Computed values

Q: What does r2SCAN give for NaPt3H4 (Pm-3n, cubic)?
A: The volume is 9.6 Å^3/atom.

Task: estimate the r2SCAN result for YNiGa2 (Cmcm, orthorhombic).
Answer: volume 17.1 Å^3/atom
In the lab, YNiGa2 (Cmcm) shows a volume of 17.18 Å³/atom (diffraction).

Q: What does r²SCAN+D4 give for SbONCl8 (P1, triclinic)?
A: The volume is 27.5 Å^3/atom.
Experimentally, SbONCl8 (P21/c) has a volume of 27.21 Å³/atom (diffraction).

Q: What does r2SCAN give for NbOsSb (F-43m)?
A: The volume is 19.9 Å^3/atom.

Task: estimate the HSE06 result for Sr2TiGeN4 (P4mm, tetragonal).
Answer: volume 14.2 Å^3/atom

Q: What does r2SCAN give for CsH4F5 (I41/a)?
A: The volume is 15.5 Å^3/atom.

Q: What does PBE0 give for Ba2CoO4 (P2_1/c, monoclinic)?
A: The volume is 17.0 Å^3/atom.
When Ba2CoO4 (P21/c) is measured, the volume is 16.64 Å³/atom (293 K, diffraction).

Q: What does r2SCAN give for GdTi3Te6 (R-3, rhombohedral)?
A: The volume is 29.2 Å^3/atom.